When cubic BaSi2 is calculated with GW (G0W0@HSE06), the theoretical smallest valence-to-conduction band separation at the same k-point is 0.44 eV, the quasi-particle pole strength at the valence band top is 0.76, the renormalisation factor Z at the conduction-band minimum is 0.76, the theoretical band gap with SOC is 0.42 eV and the theoretical SOC-corrected minimum direct gap is 0.42 eV. In the lab, BaSi2 (Pnma) shows a smallest direct gap of 1.39 eV (film, 500 nm, 295 K, direct absorption edge from photocurrent spectrum). In the lab, BaSi2 (phase not stated) shows a band gap of 1.3 eV (indirect, approximate). When MgSO3 (P21/c) is calculated with HSE06, the theoretical smallest valence-to-conduction band separation at the same k-point is 6.45 eV and the theoretical band gap with SOC is 6.45 eV. When RbVCl6 (C2/m) is calculated with HSE06, the theoretical smallest valence-to-conduction band separation at the same k-point is 1.80 eV and the theoretical band gap with SOC is 1.75 eV. We ran HSE06 on TlCuHfSe3 (Cmcm) and found that its theoretical smallest valence-to-conduction band separation at the same k-point is 1.29 eV, its theoretical band gap with SOC is 1.19 eV and its theoretical SOC-corrected minimum direct gap is 1.24 eV.